Simulation summary

Calculations on TiSe$_{3}$ (space group Cmcm) (ε$_{biax}$ = +1.2% in the (010) plane) with GFN1-xTB (tight binding) yield an average volume per atom of 18.9 Å^3/atom.
With vdW-DF-cx, we obtain for TaPt2S4Te2 (space group C2/m) a density of states N(E) averaged over approximately E$_{F}$ ± 0.2 eV of 0.616 states/eV per atom.
With SevenNet-l3i5 (machine-learned potential), we obtain for TiScBr$_{6}$ (space group R$\bar{3}$) (remark: without LO-TO splitting) a highest optical phonon frequency at Γ of 232 cm⁻¹.
Calculations on Fe2P2O7 (space group P21/c) with PBEsol+DMFT yield a maximum dynamically screened moment of a d shell in the paramagnetic state of 3.876 μ_B and a largest instantaneous d-shell moment m$_{inst}$ of 3.892 μ_B.
With DFT-r2SCAN, we obtain for FeCu$_{3}$C$_{6}$N$_{6}$ (space group P$\bar{3}$1m) a density of states N(E) averaged over approximately E$_{F}$ ± 0.4 eV of 0.357 states/eV per atom, a spin polarisation near the Fermi level of -67.22 % and a maximum local spin moment of 0.422 μ_B.
Calculations on Au$_{4}$Sc$_{4}$TeSe$_{7}$ (space group Pm) with DFT-HSE06 yield a computed minimum direct band gap of 1.615 eV.
Calculations on TiMoReS6 (space group Cm) with rev-vdW-DF2 yield an average volume per atom of 17.9 Å^3/atom.
Calculations on SmOH (space group R-3m) with DFT-PBEsol yield an average volume per atom of 13.2 Å^3/atom.
Calculations on Rb$_{5}$CuO$_{2}$Te (space group P4/mmm) with DFT-HSE06 yield a computed minimum direct band gap of 2.192 eV.
With DFT-HSE06, we obtain for Zn$_{2}$SiO$_{4}$ (space group I$\bar{4}$2d) an a of 7.045 Å, a c-axis length of 6.479 Å, a crystallographic density D$_{x}$ of 4.604 g cm⁻³, a mean nearest-neighbour distance of 1.733 Å, a shortest Zn nearest-neighbour distance of 1.974 Å and a d$_{max}$ from Zn to its first coordination shell of 1.977 Å. Experimentally, Zn2SiO4 (I-42d) has a = 7.007, c = 6.464 Å (diffraction structure refinement). Experimentally, Zn2SiO4 (willemite, R-3) has a density of 4 g/cm³ (specific gravity).
With MS0, we obtain for Ru2HfGe2 (space group I4/mmm) an average volume per atom of 16.1 Å^3/atom.
Calculations on AgBiTe$_{2}$ (space group R$\bar{3}$m) (initial space group R$\bar{3}$m) with DFT-HSE06 yield a computed E$_{g}$ of 0.38 eV. When AgBiTe2 (rocksalt (B1), Fm-3m) is measured, the band gap is 0.3 eV.
Calculations on Ti$_{3}$MoRu$_{3}$Co (space group P4mm) (ε$_{biax}$ = +1% in the (100) plane) with PBEsol+DMFT yield a maximum dynamically screened moment of a d shell in the paramagnetic state of 0.854 μ_B, a largest instantaneous d-shell moment m$_{inst}$ of 1.817 μ_B and a quasi-particle mass in units of the bare band mass of 1.862.
Calculations on Bi3 Cs1 Zn4 (space group #123) with PET-OMat-S (machine-learned potential) yield a Voigt–Reuss–Hill shear modulus of 5.59 GPa, a modulus of elasticity (Hill average) of 15.18 GPa, an elastic stiffness constant C$_{11}$ of 35.02 GPa, an elastic stiffness constant C$_{12}$ of 10.44 GPa, an elastic stiffness constant C$_{13}$ of 14.44 GPa and an elastic stiffness constant C$_{33}$ of 18.78 GPa.
Calculations on NbRu$_{8}$ (space group I4/mmm) with DFT-PBEsol yield a density of states N(E) averaged over approximately E$_{F}$ ± 0.2 eV of 1.097 states/eV per atom.
Calculations on SbIn$_{3}$Se$_{6}$ (space group P2$_{1}$/m) with DFT-PBEsol yield a computed E$_{g}$ of 0.92 eV.
With HISS, we obtain for W$_{3}$C$_{2}$ (space group Cmcm) a lowest zone-centre optic mode frequency (negative when imaginary) of -29.83 cm⁻¹.
Calculations on HfN (space group P6$_{3}$/mmc) (starting from the NiAs-type structure) with DFT-PBEsol yield a ΔH$_{f}$ of -1.58 eV atom⁻¹. When HfN (NaCl type, Fm-3m) is measured, the formation enthalpy is -369.4 kJ/mol.
With DFT-HSE06, we obtain for CdTa$_{2}$Mo (space group P4/mmm) (remark: doubtful: it includes the strain energy of another functional's geometry) a ΔH$_{f}$ of 0.07 eV atom⁻¹.
Calculations on WSe$_{2}$ (space group P$\bar{6}$m2) (under 2 GPa pressure) with rev-vdW-DF2 yield an average volume per atom of 21.5 Å^3/atom. Experiment gives WSe2 (P63/mmc) at ambient pressure a volume of 20.26 Å³/atom (diffraction).
With TPSS, we obtain for HfZrPt$_{2}$Pd$_{4}$ (space group P4/mmm) (remark: doubtful: it includes the strain energy of another functional's geometry) a ΔH$_{f}$ of -0.94 eV atom⁻¹.
Calculations on Ru$_{7}$Rh$_{2}$Ni (space group P3m1) ((0001)-plane biaxial strain: -4.5%, cell clamped out of plane) with DFT-HSE06 yield a density of states N(E) averaged over approximately E$_{F}$ ± 0.2 eV of 0.615 states/eV per atom, an elastic strain energy of 152.0 meV per atom and a ⟨σ$_{∥}$⟩ (tension positive) of -47.19 GPa.
Calculations on BaAu$_{5}$Zn (space group I$\bar{4}$m2) with DFT-PBEsol yield a reflectance at 589 nm of 66.45 %, a n(589 nm) of 2.238, an extinction coefficient at 589 nm of 4.025 and an extinction coefficient at 193 nm of 1.544.
Calculations on MnNi$_{5}$Cu$_{6}$ (space group Immm) with DFT-r2SCAN yield a density of states N(E) averaged over approximately E$_{F}$ ± 0.4 eV of 0.848 states/eV per atom, a spin polarisation near the Fermi level of -44.71 % and a maximum local spin moment of 3.855 μ_B.
Calculations on Li$_{2}$HgSiSe$_{4}$ (space group Aem2) with DFT-r2SCAN yield an electron effective mass m* of 0.28 m_0.
Calculations on Zn$_{2}$Cd$_{3}$S$_{3}$Se$_{2}$ (space group R3m) with DFT-HSE06 yield a crystallographic density D$_{x}$ of 4.886 g cm⁻³, a mean nearest-neighbour distance of 2.485 Å, an a of 4.087 Å, a c-axis length of 50.89 Å and a mean Zn-site bond distance (CN = 4) of 2.440 Å.
Calculations on KLiCrO4 (space group I-4) (-1% biaxial strain in the (001) plane) with DFT-HSE06 yield a lattice strain perpendicular to the (001) planes of 1.284 %.
Calculations on NiSiP$_{2}$ (space group P$\bar{4}$m2) (ε$_{biax}$ = +0.5% in the (001) plane) with GAM yield a density of states N(E) averaged over approximately E$_{F}$ ± 0.2 eV of 0.434 states/eV per atom, a mean Fermi velocity ⟨v$_{F}$⟩ of 4.618 10⁵ m/s, an elastic strain energy of 0.371 meV per atom and a ⟨σ$_{∥}$⟩ (tension positive) of 0.686 GPa.
With DFT-r2SCAN, we obtain for Fe$_{4}$Co$_{2}$SiGe (space group P$\bar{4}$m2) (sheared by +4.5% between the [001] and [100] axes) a magnetization M of 1.39 μ_B/atom.
With DFT-HSE06, we obtain for BaSrZr$_{2}$As$_{4}$O$_{16}$ (space group C2/m) (sheared by +2.4% between the [010] and [001] axes) a computed E$_{g}$ of 5.51 eV.
Calculations on Nb2Re2S5Te3 (space group P3m1) with OFR2 yield a density of states N(E) averaged over approximately E$_{F}$ ± 0.4 eV of 0.756 states/eV per atom.
Calculations on RbCaLuF6 (space group P-6) with PET-MAD-S 1.6 (machine-learned potential) yield an average volume per atom of 13.5 Å^3/atom.